{"formula": "Cs2I4Te", "sg": "#139", "case": "(101) surface, 19.3-Å-thick slab", "xc": "PBEsol+D3(BJ)", "remark": "doubtful: it includes the strain energy of another functional's geometry", "surface energy [J/m2]": 0.1}
{"formula": "Al5NP4", "sg": "#82", "case": "neutral missing P atom (v_P), pure-element reservoirs, 30-atom supercell", "xc": "SevenNet-0+D3(BJ) (machine-learned potential)", "formation energy [eV]": 3.4}
{"formula": "Hf2Ti3N4", "sg": "P-3m1", "xc": "HSE12", "density of states within about 0.4 eV of the Fermi level [states/eV per atom]": 0.289}
{"formula": "Ti3CN2", "sg": "P4/nmm", "xc": "MS1", "density of states within about 0.4 eV of the Fermi level [states/eV per atom]": 0.328}
{"formula": "strontium gallium tantalate (Sr2GaTaO6)", "sg": "#225", "case": "P substitutional on O (P_O), sublattice concentration 1/18", "xc": "DD-RSH-CAM", "remark": "doubtful: the run may have ended in a false, metastable or unconverged electronic or spin state", "calculated widest gap near the Fermi level [eV]": 1.990, "calculated gap between filled and empty levels [eV]": 0.000, "net spin moment of the cell [μB]": 0.500, "largest spin moment on one atom [μB]": 0.224}
{"formula": "La6NiSn2", "sg": "#225", "case": "(111) surface, 5.9-Å-thick slab", "xc": "r2SCAN+rVV10", "work function [eV]": 2.9}
{"formula": "hP12-tungsten diboride", "case": "Pd substitutional on W (Pd_W), doped with 6.25% palladium", "xc": "r2SCAN+SOC", "density of states within about 0.4 eV of the Fermi level [states/eV per atom]": 0.256}
{"formula": "In6O", "sg": "#166", "xc": "WC", "remark": "doubtful", "density of states within about 0.4 eV of the Fermi level [states/eV per atom]": 0.378}
{"formula": "Cu2ZnSiSSe3", "sg": "Cm", "case": "(010) surface, 7.7 Å film", "xc": "DFT-LDA", "remark": "doubtful: it includes the strain energy of another functional's geometry", "surface energy [J/m2]": 0.7}
{"formula": "Li2PtAl", "sg": "F-43m", "xc": "r2SCAN+SOC", "remark": "doubtful", "density of states within about 0.4 eV of the Fermi level [states/eV per atom]": 0.323}
{"formula": "InMo3S3", "sg": "#176", "case": "neutral In self-interstitial (In_i), 28-atom simulation cell", "xc": "HSE06 hybrid DFT", "calculated gap between filled and empty levels [eV]": 0.000}
{"formula": "Rb3Cd2Cl7", "sg": "I4/mmm", "xc": "DFT (PBEsol)", "mean electron effective mass [m_e]": 0.42}
{"formula": "zinc telluride (ZnTe)", "sg": "#216", "case": "Ca substitutional on Zn (Ca_Zn), sublattice concentration 1/16", "xc": "DFT (PBEsol)", "calculated widest gap near the Fermi level [eV]": 1.226, "calculated gap between filled and empty levels [eV]": 1.226, "experiment": "undoped ZnTe (F-43m): band gap 2.26 eV"}
{"formula": "AsLiSr", "sg": "#62", "xc": "r2SCAN meta-GGA", "bulk modulus [GPa]": 42}
{"formula": "CuNbPd6", "sg": "#123", "case": "neutral Cu antisite on the Nb site (Cu_Nb), 32-atom simulation cell", "xc": "HSE06 hybrid DFT", "density of states within about 0.4 eV of the Fermi level [states/eV per atom]": 0.615}
{"formula": "V5W3", "sg": "#65", "xc": "DFT (PBEsol)", "density of states within about 0.4 eV of the Fermi level [states/eV per atom]": 1.108, "shear modulus (Hill average) [GPa]": 75.29, "Young's modulus (Hill average) [GPa]": 204.8, "Poisson's ratio (Hill average)": 0.360, "longitudinal speed of sound in a polycrystal [km/s]": 5.363, "transverse speed of sound in a polycrystal [km/s]": 2.508}
{"formula": "CaCoRuSi2", "sg": "#119", "case": "(100) surface, 10.0-Å-thick slab", "xc": "HSE06 hybrid DFT", "calculated band gap [eV]": 0.0}
{"formula": "IrS2O8", "sg": "C2/m", "case": "F substituting for O (site 1 of 3), 1 in 24", "xc": "r2SCAN+D3(BJ)-ATM", "net spin moment of the cell [μB]": 2, "largest spin moment on one atom [μB]": 0.421}
{"formula": "Pt13Ag3", "sg": "Amm2", "case": "neutral Pt vacancy (site 6 of 7), 32-atom cell, Pt-rich", "xc": "DFT (PBEsol)", "formation energy [eV]": 1.2}
{"formula": "Ag2Al4La3", "sg": "#12", "xc": "SevenNet-l3i5 (machine-learned potential)", "shear modulus (Hill average) [GPa]": 17.68, "Young's modulus (Hill average) [GPa]": 47.65, "Poisson's ratio (Hill average)": 0.348, "longitudinal speed of sound in a polycrystal [km/s]": 3.721, "transverse speed of sound in a polycrystal [km/s]": 1.797, "elastic Debye temperature [K]": 205.8}
{"formula": "NiPdSrZn", "sg": "#160", "xc": "N12", "remark": "doubtful: it includes the strain energy of another functional's geometry", "formation energy [eV/atom]": -0.3}
{"formula": "Ti2WCo3AlGe2", "sg": "Pm", "xc": "DFT-LDA", "remark": "doubtful: it includes the strain energy of another functional's geometry", "formation energy [eV/atom]": -0.4}
{"formula": "As2GeHf6", "sg": "#157", "case": "neutral Ge antisite on the As site (Ge_As), 27-atom simulation cell", "xc": "r2SCAN meta-GGA", "density of states within about 0.4 eV of the Fermi level [states/eV per atom]": 0.312}
{"formula": "GeSb7Ti4", "sg": "#6", "case": "neutral missing Sb atom (v_Sb) (site 3 of 7), pure-element reservoirs, 24-atom supercell", "xc": "HSE06 hybrid DFT", "remark": "doubtful: it includes the strain energy of another functional's geometry", "formation energy [eV]": 2.2}